DFT results

compound; space group; system; theory; result; experiment
Pb6S3SeTe2; C2/m; uniaxial strain ε = +1.6% along [100]; PET-OMAD-S (machine-learned potential); "elastic strain energy 0.692 meV per atom; uniaxial normal stress (compression negative) 0.531 GPa"; -
ZrCo2; Fd-3m; on the lattice of ZrW2; vdW-DF; net spin moment 0.65 μB per atom; -
BiSbO4; P2_1/c; -4.5% (001) biaxial strain; SevenNet-l3i5+D3(BJ) (machine-learned potential); "elastic strain energy 12.30 meV per atom; average in-plane stress (σ_xx + σ_yy)/2 (tensile > 0) -2.486 GPa"; -
ordered HfS0.5Se1.5; P3m1; -; GW (G₀W₀@LDA); calculated minimum direct energy gap 1.795 eV; HfS0.5Se1.5 (alloy, P-3m1): band gap = 1.35 eV (300 K, optical absorption edge)
In2GaAs3; P3m1; P3m1 chemical order, 17% hetero-pairs; DFT (LDA); calculated band gap E_g 0.00 eV; -
VTiCN; R3m; uniaxial strain ε = -1.5% along [0001]; DFT-r2SCAN; "electronic density of states near the Fermi level (within about 0.2 eV) 0.393 states/eV per atom; Fermi velocity averaged over the Fermi surface 4.656 10⁵ m/s"; -
Na4MgAu; I422; -; MACE-MPA-0 (machine-learned potential); ΔH_f -0.13 eV atom⁻¹; -
zinc-blende CdSe; F-43m; uniaxial strain ε = -3% along [001]; PET-OMat-S (machine-learned potential); volume 29.7 Å³ per atom; unstrained CdSe (P63mc): volume = 28.05 Å³/atom (diffraction)
Pb2SnTiO6; Fm-3m; -0.75% (001) biaxial strain; r2SCAN+SOC; volume 12.7 Å³ per atom; -
wurtzite CdS; P63mc; -; r2SCAN+D3(BJ); calculated band gap E_g 1.65 eV; band gap = 2.42 eV
Ag3In4Sb; Pm; sheared by +2.25% between the [100] and [010] axes; SevenNet-l3i5 (machine-learned potential); "elastic strain energy 0.366 meV per atom; τ_shear 0.211 GPa"; -
HgZn3Se2Te2; P3m1; +1.5% (0001) biaxial strain; DFT-PBE; volume 28.8 Å³ per atom; -